- AlInN3Sc (space group #156): GW (G0W0 from LDA) theoretical smallest direct gap 3.534 eV
- Pb2TiHfO6 (space group I4mm): HSE theoretical smallest direct gap 3.804 eV
- RbLuS2 (space group R-3m), on the lattice of CsLuS2: DFT-LDA theoretical smallest direct gap 2.247 eV
- GaN4Sc3 (space group #166), fixed Sc3InN4 cell: GGA-PBEsol theoretical smallest direct gap 1.531 eV
- tetragonal FLaO, uniaxial strain ∥ [110]: -3.6%: GGA-PBEsol theoretical smallest direct gap 4.530 eV
- Sb2WO6 (space group Aea2): GGA-PBE theoretical smallest direct gap 1.297 eV [measured: Sb2WO6 (P-1): band gap 2.42 eV (nanostructure, UV-vis absorption edge of a suspension)]
- Ruddlesden-Popper O4Sr2Ti (space group #139), P = 6 GPa: GLLB-SC theoretical smallest direct gap 4.266 eV
- GaO7ScSi2 (space group #5), fixed ScInSi2O7 cell: PBE0 theoretical smallest direct gap 6.164 eV
- AsPPbSn (space group #160), fixed PbSnPSb cell: r2SCAN+rVV10 theoretical smallest direct gap 0.484 eV
- β-Cu2HgI4 (space group #121), +1.2% isotropic strain within the (100) plane: GFN1-xTB (tight binding) theoretical smallest direct gap 2.863 eV [measured: Cu2HgI4 (I-42m): band gap 1.96 eV (film, optical measurement)]
- AlB3N4 (space group #44), P = 3 GPa: HSE06@PBE theoretical smallest direct gap 4.630 eV
- AlAsO4 (space group P3121): revTPSS theoretical smallest direct gap 4.041 eV
- In3AlGa2S3Se3 (space group Cm): rVV10 theoretical smallest direct gap 0.389 eV
- Sb2Se2Te (space group #160), -1% isotropic strain within the (0001) plane: HSE (remark: doubtful: the step to a band edge, which was taken from another method's bands, may not hold here) theoretical smallest direct gap 0.329 eV
- S4TiZr (space group #115): HSE theoretical smallest direct gap 1.110 eV
- Ge3Si2 (space group R3m): GGA-PBE theoretical smallest direct gap 0.444 eV
- InGa4Al3Sb8 (space group R3m), at 4 GPa: WC theoretical smallest direct gap 0.152 eV
- Rb2NiF6 (space group Fm-3m), +2% biaxial strain in the (001) plane: HSE theoretical smallest direct gap 4.379 eV
- MoS4W (space group #187): DFT-LDA theoretical smallest direct gap 1.611 eV [measured: Mo0.5W0.5S2 (alloy, P63/mmc): smallest direct gap 1.86 eV (300 K, A exciton transition energy, exciton binding not added)]
- SbScSeTe2 (space group #11), -4.5% isotropic strain within the (001) plane: GW (G0W0 from PBE) theoretical smallest direct gap 1.483 eV
- Ba2O6SnTi (space group #225): LAK theoretical smallest direct gap 3.402 eV
- hexagonal Na3Bi (space group P63/mmc): HSEsol theoretical smallest direct gap 0.218 eV [measured: Na3Bi (bilayer (two triple layers), (001) oriented, P63/mmc): band gap 0.41 eV (few layers, film, 2 layers, 5 K, scanning tunnelling spectroscopy)]
- O5PTa (space group #15), -3.6% isotropic strain within the (100) plane: HSE06@PBE theoretical smallest direct gap 5.684 eV
- WSeTe (space group P-3m1), +1% biaxial strain in the (0001) plane: DFT-LDA theoretical smallest direct gap 1.155 eV